## reedmergnerite (NaSi₃BO₈)
r²SCAN+D4 results
bulk modulus B0: 78 GPa
experiment: bulk modulus = 68.7 GPa (triclinic feldspar, B ordered in T1o, high-pressure powder X-ray diffraction)

## defect chalcopyrite HgGa₂S₄
revTPSS results
atomic volume: 22.9 A^3/atom
experiment: volume = 22.21 Å³/atom (diffraction)

## C15 LuFe2 (space group Fd-3m)
revPBE+D3 results
Lu spin moment: 0.25 μB
Fe spin moment: 1.76 μB
experiment: ordered moment = 1.7 μB (for Fe, by neutron diffraction)

## farringtonite Mg₃(PO₄)₂
RPBE results
theoretical band-gap energy: 5.14 eV

## β-HfB₂O₅
DFT-HSE06 results
atomic volume: 8.5 A^3/atom

## ulexite (NaCaB₅O₆(OH)₆·5H₂O)
optB86b-vdW results
stiffness matrix element C33: 68.0 GPa
stiffness matrix element C44: 19.3 GPa
stiffness matrix element C66: 13.9 GPa

## LaPO4 (space group P21/c)
revPBE+D3 results
cell length a: 6.518 angstrom
cell length b: 7.095 angstrom
unit-cell edge length c: 8.306 angstrom
unit cell parameter beta: 126.48 degrees
experiment: a = 6.839, b = 7.075, c = 6.508 Å (monazite, P21/n setting, powder XRD, on the paper's own axes)

## K3YF6 (space group P21/c)
vdW-DF-cx results
formation energy per atom: -3.42 eV per atom

## alpha-GeSe (space group Pnma), on the r2SCAN+rVV10 structure
DFT-HSE06 results
remark: on the structure from r²SCAN+rVV10, of the electrons alone, at long wavelengths
optical refractive index: 3.50
n_max − n_min: 0.202
experiment: refractive index = 4.25 (at 589 nm)

## perovskite LaRhO₃
revPBE+D3 results
atomic volume: 12.5 A^3/atom
experiment: volume = 12.43 Å³/atom (294 K, diffraction)

## monoclinic CdP₄ (space group P2₁/c), on the r2SCAN structure
G₀W₀@r²SCAN results
theoretical band-gap energy: 1.05 eV
experiment: band gap = 1.15 eV (monoclinic, polycrystal, thermal gap from electrical measurements, resistivity and Hall constant)

## CdSb-type ZnSb
r²SCAN+rVV10 results
G_iso: 35.9 GPa
isotropic Young's modulus: 89.4 GPa
Poisson's ratio (polycrystalline average): 0.246
stiffness matrix element C11: 104 GPa
stiffness matrix element C12: 34.7 GPa
stiffness matrix element C13: 35.2 GPa
experiment: shear modulus = 30.6 GPa (polycrystal, 295 K, from ultrasonic speeds and density), Young's modulus = 80.6 GPa (single crystal, 300 K, Hill average of ultrasonic elastic constants), Poisson's ratio = 0.253 (single crystal, 300 K, Hill average of ultrasonic elastic constants)

## jeppeite (K₂Ti₆O₁₃) (space group C2/m)
rVV10 results
theoretical band-gap energy: 2.79 eV
experiment: band gap = 3.5 eV (powder)

## claudetite (As₂O₃) (space group P2₁/c)
revTPSS results
theoretical band-gap energy: 4.11 eV
experiment: band gap = 4.0 eV (monoclinic)

## Si-I
r²SCAN0 results
theoretical minimum direct energy gap: 4.03 eV
experiment: smallest direct gap = 3.35 eV (diamond, 0 K, at zone centre)

## B11 TiAu (space group P4/nmm)
MS2 results
formation energy per atom: -0.49 eV per atom